AlAs₂In₂P (space group Cm, no. 8) (2 GPa) was studied in DFT-PBE, where its V/N equals 25.5 A^3/atom.

Within DFT-PBEsol, MoGeSi (space group I4mm) (-2.4% biaxial strain in the (110) plane) is found to have a V/N of 13.5 A^3/atom.

Within DFT-PBEsol, NbW2Al6 (space group C222) is found to have a V/N of 15.6 A^3/atom.

Al₂As₅BIn₂ (space group Cm, no. 8) (biaxially strained by -3% in the (001) plane) was studied in PET-OMat-S+D3(BJ) (machine-learned potential), where its V/N equals 21.9 A^3/atom.

Within revPBE, Cd₃Na₂Te₄ (space group P-43m, no. 215) (1.5 GPa) is found to have a V/N of 34.7 A^3/atom.

AlAs₅Ga₂In₂ (space group R3m, no. 160) was studied in PET-MAD-S 1.6 (machine-learned potential), where its V/N equals 25.1 A^3/atom.

In the lab, Cs2NaYCl6 (Fm-3m) at ambient pressure shows a volume of 30.97 Å³/atom (diffraction). Cs2NaYCl6 (space group Fm-3m) (at 1 GPa) was studied in DFT (LDA), where its V/N equals 27.3 A^3/atom.

In the lab, In2O3 (R-3c) shows a volume of 12.61 Å³/atom (diffraction). In2O3 (space group C2/c) was studied in PET-OMAD-S (machine-learned potential), where its V/N equals 17.4 A^3/atom.

Co₂IrRh (space group Cm, no. 8) (+2% axial strain in the [010] direction) was studied in DFT-PBEsol, where its V/N equals 12.3 A^3/atom.

Cu₃Pt₃SbSn (space group Pmm2, no. 25) was studied in DFT-PBEsol, where its V/N equals 15.4 A^3/atom.

BiSbSeTe2 (space group R3m) was studied in DFT (LDA), where its V/N equals 30.4 A^3/atom.

FO₂V (space group P4/mmm, no. 123) was studied in DFT (r2SCAN), where its V/N equals 12.5 A^3/atom.